Calculated properties

compound  space group  case  functional  remark  result  experiment
TaWSe3Te  P-6m2  neutral V_Ta center, supercell size: 36 atoms  TM  -  near-Fermi-level density of states (DOS, window half-width ≈ 0.4 eV) 0.347 states/eV per atom  -
Ga2TeSe  Pnma  -  HSE06+D3  -  calculated direct gap E_g,dir 1.388 eV; direction-averaged hole mass m_h (harmonic mean) 0.320 m0  GaTe0.5Se0.5 (alloy, monoclinic, C2/m): band gap 1.8 eV (nanostructure, photoluminescence)
La2CoSi2  C2/m  -  DFT (PBEsol)  -  cell volume per atom 21.4 A^3/atom  -
Ti3Si5Ge  C2  -  PET-MAD-S 1.6 (machine-learned potential)  -  heat of formation -0.48 eV per atom  -
Cr4NiGaS8  I-4m2  Bi_S center (next to 3 Cr and 1 Ni), substituted fraction x = 1/16  r2SCAN meta-GGA  doubtful: it includes the strain energy of another functional's geometry  substitution energy 2.82 eV  -
Ti3NbCo2  P4/mmm  -  MACE-MPA-0 (machine-learned potential)  -  bulk modulus K 156 GPa  -
Al3GaN4  P3m1  neutral Al vacancy (site 3 of 3), 32-atom cell  r2SCAN meta-GGA  -  calculated widest gap in the density of states around E_F 1.605 eV; calculated HOMO-LUMO gap 0.796 eV  Al0.75Ga0.25N (alloy, wurtzite, P63mc): band gap 5.25 eV (film, 300 K, deep-UV photoluminescence)
SrAg2Zn  R3m  neutral V_Zn center, 32-atom simulation cell, with respect to the elemental phases  r2SCAN meta-GGA  doubtful  ΔE_f 0.72 eV  -
Sc2HfZr4Ti  P4/mmm  neutral Ti_Sc center (next to 4 Hf and 8 Zr), supercell size: 32 atoms  r2SCAN meta-GGA  -  average outward movement of the atoms coordinating the defect site -0.059 Å; max. displacement of host atoms 0.069 Å  -
YPd4Al3  R-3m  Ge substituting for Al (7-fold site), 1 in 12  DFT (PBEsol)  -  near-Fermi-level density of states (DOS, window half-width ≈ 0.4 eV) 0.413 states/eV per atom  -
SrSn2Ge2  P-3m1  (11-20) surface, 9.6 Å film  HSE12s+SOC  doubtful: it includes the strain energy of another functional's geometry  γ_surf 0.52 J/m2  -
3R β-CuCNS  R3m  Ga substituting for C, 1 in 8  HSE06 hybrid DFT  -  calculated widest gap in the density of states around E_F 1.505 eV; calculated HOMO-LUMO gap 1.019 eV; net spin magnetisation per cell 1 μ_B; largest on-site spin moment 0.264 μ_B  undoped CuCNS (beta, hexagonal (rhombohedral), R3m): band gap 3.6 eV (powder, UV-visible absorption)
Sc5Co4Ga  P4/mmm  -  PET-OMat-S (machine-learned potential)  -  cell volume per atom 16.0 A^3/atom  -
TiCoSi  P-62m  Nb_Ti center, substituted fraction x = 1/9  DFT (PBEsol)  doubtful: the average over energy may be far from the value at the Fermi level itself, and can even change the other way  near-Fermi-level density of states (DOS, window half-width ≈ 0.4 eV) 0.733 states/eV per atom  -
Tl3In2I5  C2/m  -  r²SCAN+SOC  doubtful: it includes the strain energy of another functional's geometry  heat of formation -0.72 eV per atom  -
In2Ga3As5  Cm  neutral Ga_i center, 30-atom simulation cell, with respect to the elemental phases  optB88-vdW  doubtful: it includes the strain energy of another functional's geometry  ΔE_f 2.46 eV  -